DFT-LDA gives MoSiC₂ in R3m, rhombohedral (+2.4% biaxial strain in the (10-10) plane) a density of states within about 0.2 eV of the Fermi level of 0.424 states/eV per atom and a mean Fermi velocity of 2.908 10⁵ m/s.
DFT-LDA predicts that ordered Zr₀.₅Ti₀.₅O₂ in Cmmm, orthorhombic (-0.8% biaxial strain in the (100) plane) has an energy relative to the unstrained cell of 2.585 meV/atom and a mean in-plane stress, positive in tension of -4.689 GPa.
DFT (PBE) predicts that Ba₄HfZrNb₂O₁₂ in P4/mmm, tetragonal has a density of 6.852 g/cm³, a mean distance to the nearest neighbour of 2.240 Å, a lattice constant a of 5.894 Å, a lattice constant c of 8.349 Å and a mean distance from the Nb site to its 5 nearest neighbours of 2.068 Å.
MACE-MPA-0 (machine-learned potential) gives CrTaS₄ in Cmmm, orthorhombic (-1.5% uniaxial strain along [010]) an energy relative to the unstrained cell of 1.957 meV/atom and a uniaxial stress, positive in tension of -2.237 GPa.
TPSS gives ScInO₃ in R3c, rhombohedral (+1.5% biaxial strain in the (10-10) plane) a mean electron mass of 0.38 m_e.
DFT (PBEsol) predicts that HfTiN in Cmmm, orthorhombic (+2.4% uniaxial strain along [010]) has a density of states within about 0.2 eV of the Fermi level of 0.473 states/eV per atom, an energy relative to the unstrained cell of 8.996 meV/atom and a uniaxial stress, positive in tension of 8.525 GPa.
DFT (PBEsol) gives MnPtAs in P42/mmc (on the lattice of MnPtSb) a net moment of 1.5 μB/atom.
LAK gives CdAs in P6₃mc, hexagonal a calculated band gap of 0.0 eV.
DFT (PBEsol) predicts that W₂MoSi₆ in C222, orthorhombic (at 16 GPa) has a volume of 13 Å³/atom.
DFT-LDA predicts that delta′-NbN (started as NiAs type) has a density of states at the Fermi level of 0.312 states/eV per atom and a mean Fermi velocity of 4.364 10⁵ m/s.
DFT (PBEsol) predicts that Nb2O5 in P2/m has an energy relative to the I4/mmm structure of -122.5 meV/atom.
GW (G0W0 from PBEsol) predicts that ZnTa2O6 in C2/m has a calculated smallest direct gap of 5.907 eV. In the lab, ZnTa2O6 (Pbcn) shows a band gap of 4.36 eV.
DFT (PBE) gives a sheet of BiSbGa2Te6 (+1.5% biaxial strain in its plane) (remark: doubtful) an electron affinity of 4.6 eV.
DFT (r2SCAN) gives K₃TaO₈ in I4̄2m, tetragonal (+1.5% biaxial strain in the (001) plane) a mean electron mass of 1.46 m_e.
DFT (PBE) gives B2 TiZn in Pm-3m (started as Pmma) a density of 6.046 g/cm³, a mean distance to the nearest neighbour of 2.724 Å, a lattice constant a of 3.145 Å and a shortest distance from Zn to another atom of 2.724 Å. In experiments on TiZn (Pm-3m), a = 3.146 Å (B2 (CsCl type)).
PET-OMat-S (machine-learned potential) predicts that GeSb₂Te₄ in I4̄m2, tetragonal has a volume of 32 Å³/atom.
DFT (PBEsol) predicts that S in P3₂21, trigonal (remark: doubtful) has a calculated band gap of 2.0 eV. As measured, S (Fddd) has a band gap of 2.65 eV (direct).
DFT (r2SCAN) predicts that ordered Zr₀.₂₅Ti₀.₇₅Si₂ in Amm2, orthorhombic (+0.75% uniaxial strain along [100]) has a longest distance from Si to its first shell of neighbours of 3.169 Å and a mean transverse strain of -0.187 %.
GLLB-SC predicts that ordered Ge₀.₁₈₇₅Si₀.₈₁₂₅ in Cm, monoclinic (-1.6% biaxial strain in the (001) plane) has a hole mass (harmonic mean over directions) of 0.216 m_e.
CHGNet 0.3.0 (machine-learned potential) predicts that KLaCrO3 in C2 (+0.8% biaxial strain in the (001) plane) has an energy relative to the unstrained cell of 0.857 meV/atom and a mean in-plane stress, positive in tension of 1.189 GPa.
DFT (r2SCAN) predicts that GeHfO4 in P63mc has a volume of 25 Å³/atom. When GeHfO4 (I41/a) is measured, the volume is 10.34 Å³/atom (diffraction).
SevenNet-l3i5 (machine-learned potential) gives MnFe₅Co in Cm, monoclinic (+1% biaxial strain in the (100) plane) a volume of 12 Å³/atom.
LAK predicts that Cd3AsBi in Cmme has a density of states within about 0.2 eV of the Fermi level of 0.296 states/eV per atom.
DFT (PBEsol) predicts that rutile-type CoF₂ has an energy of formation of -1.6 eV/atom. When CoF2 (P42/mnm) is measured, the formation enthalpy is -665.3 kJ/mol, or -2.298 eV/atom (rutile).
DFT (r2SCAN) gives Ru₁₁Rh in Amm2, orthorhombic (-2.4% biaxial strain in the (010) plane) (remark: doubtful) an energy relative to the unstrained cell of 35.29 meV/atom.
PBE+D3(BJ) predicts that Nb₂WMoS₈ in Pmm2, orthorhombic (+3% uniaxial strain along [100], other dimensions held) (remark: doubtful) has a density of states within about 0.4 eV of the Fermi level of 0.436 states/eV per atom.
DFT (PBE) predicts that Cd2SeTe in P-4m2 has an energy relative to the P3m1 structure of -4.14 meV/atom.
DFT (r2SCAN) gives ordered Mg₀.₇₅Zn₀.₂₅S in C2/m, monoclinic (-2.4% biaxial strain in the (010) plane) a calculated smallest direct gap of 2.425 eV.
LAK predicts that MnPdCoPt5 in Pmm2 has a net moment of 1.0 μB/atom.
DFT (PBE) gives CaGeCS in Pmm2, orthorhombic a volume of 20 Å³/atom.
DFT (PBE) predicts that KLaSn2O6 in P4/mmm (+2% biaxial strain in the (110) plane) has a mean electron mass of 0.18 m_e.
MACE-MPA-0 (machine-learned potential) predicts that CdSn₅S₆ in Cmm2, orthorhombic (remark: doubtful: it includes the strain energy of another functional's geometry) has an energy of formation of -0.3 eV/atom.